formula	space group	functional	result	experiment
TlCdVF6	Imma, orthorhombic	r2SCAN+U shifted to the HSE06 gap	long-wavelength refractive index 1.63; ε∞ 2.67; real part of the complex refractive index at 589 nm 1.65; long-wavelength refractive-index anisotropy 0.042; optical birefringence at 589 nm 0.045; reciprocal dispersive power 46	-
LuFeH5	Cmcm, orthorhombic	r2SCAN shifted to the HSE06 gap	long-wavelength refractive index 2.52; ε∞ 6.33; real part of the complex refractive index at 589 nm 2.65; long-wavelength refractive-index anisotropy 0.089; optical birefringence at 589 nm 0.158; reciprocal dispersive power 13	-
K7Cu3O8	P-1	r2SCAN shifted to the HSE06 gap	long-wavelength refractive index 1.90; ε∞ 3.61; real part of the complex refractive index at 589 nm 2.05; long-wavelength refractive-index anisotropy 0.503; optical birefringence at 589 nm 0.760; E_onset (direct absorption, α = 1/μm) 2.65 eV	-
Tl2PaNpO6	I4/mmm, tetragonal	r2SCAN shifted to the HSE06 gap	long-wavelength refractive index 2.23; ε∞ 4.97; real part of the complex refractive index at 589 nm 2.29; long-wavelength refractive-index anisotropy 0.041; optical birefringence at 589 nm 0.045; reciprocal dispersive power 25	-
Cs(BF4)2	C2/m, monoclinic	r2SCAN shifted to the HSE06 gap	long-wavelength refractive index 1.50; ε∞ 2.25; real part of the complex refractive index at 589 nm 1.63; long-wavelength refractive-index anisotropy 0.440; optical birefringence at 589 nm 0.740; E_onset (direct absorption, α = 1/μm) 2.74 eV	-
LiYP4O12	C2/c	r2SCAN shifted to the HSE06 gap	long-wavelength refractive index 1.60; ε∞ 2.57; real part of the complex refractive index at 589 nm 1.62; long-wavelength refractive-index anisotropy 0.028; optical birefringence at 589 nm 0.029; reciprocal dispersive power 80	-
CuInGeS4	I-4, tetragonal	r2SCAN shifted to the HSE06 gap	long-wavelength refractive index 2.50; ε∞ 6.24; real part of the complex refractive index at 589 nm 2.72; long-wavelength refractive-index anisotropy 0.041; optical birefringence at 589 nm 0.054; E_onset (direct absorption, α = 1/μm) 2.44 eV	-
CsBiCdTe3	Cmcm, orthorhombic	r2SCAN+rVV10 shifted to the HSE06 gap	long-wavelength refractive index 3.22; ε∞ 10.4; real part of the complex refractive index at 589 nm 4.16; long-wavelength refractive-index anisotropy 0.602; optical birefringence at 589 nm 1.937; E_onset (direct absorption, α = 1/μm) 1.58 eV	-
Tl3SrZn2F9	P-3m1, trigonal	r2SCAN shifted to the HSE06 gap	long-wavelength refractive index 1.75; ε∞ 3.07; real part of the complex refractive index at 589 nm 1.78; long-wavelength refractive-index anisotropy 0.001; optical birefringence at 589 nm 0.001; reciprocal dispersive power 35	-
Na2UO4	Pccn, orthorhombic	r2SCAN shifted to the HSE06 gap + SOC	long-wavelength refractive index 1.85; ε∞ 3.43; real part of the complex refractive index at 589 nm 1.90; long-wavelength refractive-index anisotropy 0.005; optical birefringence at 589 nm 0.017; reciprocal dispersive power 25	-
PtGa8O8	Fm-3m, cubic	r2SCAN shifted to the HSE06 gap	long-wavelength refractive index 2.31; ε∞ 5.34; real part of the complex refractive index at 589 nm 2.43; reciprocal dispersive power 13; E_onset (direct absorption, α = 1/μm) 2.91 eV; calculated absorption threshold measured from the band-gap energy 0.02 eV	-
Ni-struvite (NH4NiPO4·6H2O)	-	r2SCAN+U+rVV10 shifted to the HSE06 gap	long-wavelength refractive index 1.52; ε∞ 2.31; real part of the complex refractive index at 589 nm 1.53; long-wavelength refractive-index anisotropy 0.008; optical birefringence at 589 nm 0.008; reciprocal dispersive power 79	refractive index = 1.522 (at 589 nm, least principal value)
BaPt2S3	P41212	r2SCAN shifted to the HSE06 gap	long-wavelength refractive index 2.85; ε∞ 8.14; real part of the complex refractive index at 589 nm 3.19; long-wavelength refractive-index anisotropy 0.053; optical birefringence at 589 nm 0.070; E_onset (direct absorption, α = 1/μm) 2.49 eV	-
ErInSnCl6	P312, trigonal	r2SCAN+rVV10 shifted to the HSE06 gap	long-wavelength refractive index 1.94; ε∞ 3.78; real part of the complex refractive index at 589 nm 2.02; long-wavelength refractive-index anisotropy 0.051; optical birefringence at 589 nm 0.055; reciprocal dispersive power 17	-
CuInTeO6	P42nm	r2SCAN shifted to the HSE06 gap	long-wavelength refractive index 2.47; ε∞ 6.08; real part of the complex refractive index at 589 nm 3.03; long-wavelength refractive-index anisotropy 0.031; optical birefringence at 589 nm 0.152; E_onset (direct absorption, α = 1/μm) 2.27 eV	-
Ba2Bi2O7	Imma, orthorhombic	r2SCAN shifted to the HSE06 gap	long-wavelength refractive index 2.19; ε∞ 4.81; real part of the complex refractive index at 589 nm 2.46; long-wavelength refractive-index anisotropy 0.031; optical birefringence at 589 nm 0.104; E_onset (direct absorption, α = 1/μm) 2.03 eV	-
AlPO4	P6_3mc, hexagonal	r2SCAN shifted to the HSE06 gap	long-wavelength refractive index 1.39; ε∞ 1.94; real part of the complex refractive index at 589 nm 1.40; long-wavelength refractive-index anisotropy 0.000; optical birefringence at 589 nm 0.000; reciprocal dispersive power 86	AlPO4 (P3221): electronic permittivity = 2.35 (along c, optical value quoted from Weber's handbook); AlPO4 (berlinite, P3121): refractive index = 1.524 (mean of ordinary and extraordinary indices, wavelength not clearly stated)
BaMnSn2Se4	Cmcm, orthorhombic	r2SCAN+rVV10 shifted to the HSE06 gap	long-wavelength refractive index 3.34; ε∞ 11.2; real part of the complex refractive index at 589 nm 3.94; long-wavelength refractive-index anisotropy 0.142; optical birefringence at 589 nm 0.471; E_onset (direct absorption, α = 1/μm) 1.17 eV	-
LaGa(PO4)2	P-3	r2SCAN shifted to the HSE06 gap	long-wavelength refractive index 1.70; ε∞ 2.89; real part of the complex refractive index at 589 nm 1.71; long-wavelength refractive-index anisotropy 0.012; optical birefringence at 589 nm 0.012; reciprocal dispersive power 79	-
LiPaSnS4	Imma	r2SCAN+rVV10 shifted to the HSE06 gap	long-wavelength refractive index 2.61; ε∞ 6.84; real part of the complex refractive index at 589 nm 2.98; long-wavelength refractive-index anisotropy 0.206; optical birefringence at 589 nm 0.446; E_onset (direct absorption, α = 1/μm) 1.80 eV	-
half-Heusler ScNiBi	F-43m	r2SCAN shifted to the HSE06 gap + SOC	long-wavelength refractive index 4.33; ε∞ 18.8; real part of the complex refractive index at 589 nm 4.77; E_onset (direct absorption, α = 1/μm) 1.03 eV; calculated absorption threshold measured from the band-gap energy 0.82 eV; E_onset (direct absorption, α = 10/μm) 1.29 eV	-
CsLaW2O8	C2/c, monoclinic	r2SCAN shifted to the HSE06 gap	long-wavelength refractive index 2.06; ε∞ 4.23; real part of the complex refractive index at 589 nm 2.10; long-wavelength refractive-index anisotropy 0.046; optical birefringence at 589 nm 0.050; reciprocal dispersive power 32	-
Rb3Np3VS8	R-3m, rhombohedral	r2SCAN+rVV10 shifted to the HSE06 gap	long-wavelength refractive index 2.59; ε∞ 6.72; real part of the complex refractive index at 589 nm 1.75; long-wavelength refractive-index anisotropy 0.866; optical birefringence at 589 nm 1.017; E_onset (direct absorption, α = 1/μm) 1.23 eV	-
Na4Sc3VSe8	R-3m, rhombohedral	r2SCAN shifted to the HSE06 gap	long-wavelength refractive index 2.53; ε∞ 6.40; real part of the complex refractive index at 589 nm 2.68; long-wavelength refractive-index anisotropy 0.268; optical birefringence at 589 nm 0.288; E_onset (direct absorption, α = 1/μm) 1.53 eV	-
CuFeF5	P-1, triclinic	r2SCAN+U shifted to the HSE06 gap	long-wavelength refractive index 1.54; ε∞ 2.38; real part of the complex refractive index at 589 nm 1.56; long-wavelength refractive-index anisotropy 0.106; optical birefringence at 589 nm 0.117; reciprocal dispersive power 43	-
Tl2GaVCl6	P-1, triclinic	r2SCAN+U+rVV10 shifted to the HSE06 gap	long-wavelength refractive index 2.12; ε∞ 4.49; real part of the complex refractive index at 589 nm 2.36; long-wavelength refractive-index anisotropy 0.068; optical birefringence at 589 nm 0.281; E_onset (direct absorption, α = 1/μm) 2.13 eV	-
anti-K2NiF4-type Ba4As2O	-	r2SCAN+rVV10 shifted to the HSE06 gap	long-wavelength refractive index 2.75; ε∞ 7.57; real part of the complex refractive index at 589 nm 3.18; long-wavelength refractive-index anisotropy 0.087; optical birefringence at 589 nm 0.140; E_onset (direct absorption, α = 1/μm) 1.26 eV	-
CuCoZrS4	Imma	r2SCAN shifted to the HSE06 gap	long-wavelength refractive index 3.69; ε∞ 13.6; real part of the complex refractive index at 589 nm 3.74; long-wavelength refractive-index anisotropy 0.263; optical birefringence at 589 nm 0.403; E_onset (direct absorption, α = 1/μm) 0.91 eV	-
FrBe2F5	C2, monoclinic	r2SCAN shifted to the HSE06 gap	long-wavelength refractive index 1.41; ε∞ 2.00; real part of the complex refractive index at 589 nm 1.42; long-wavelength refractive-index anisotropy 0.001; optical birefringence at 589 nm 0.001; reciprocal dispersive power 100	-
CaAtBr	C2/m, monoclinic	r2SCAN+rVV10 shifted to the HSE06 gap	long-wavelength refractive index 1.94; ε∞ 3.77; real part of the complex refractive index at 589 nm 2.00; long-wavelength refractive-index anisotropy 0.026; optical birefringence at 589 nm 0.032; reciprocal dispersive power 22	-
FrRb4F5	C2/m, monoclinic	r2SCAN shifted to the HSE06 gap	long-wavelength refractive index 1.47; ε∞ 2.17; real part of the complex refractive index at 589 nm 1.48; long-wavelength refractive-index anisotropy 0.003; optical birefringence at 589 nm 0.003; reciprocal dispersive power 84	-
NH4H2PO4	P2_12_12_1, orthorhombic	r2SCAN+rVV10 shifted to the HSE06 gap	long-wavelength refractive index 1.46; ε∞ 2.15; real part of the complex refractive index at 589 nm 1.47; long-wavelength refractive-index anisotropy 0.027; optical birefringence at 589 nm 0.028; reciprocal dispersive power 86	NH4H2PO4 (phase not stated): refractive index = 1.48 (at 546 nm, zero field); NH4H2PO4 (I-42d): size of the birefringence = 0.045 (single crystal, green light, optically negative)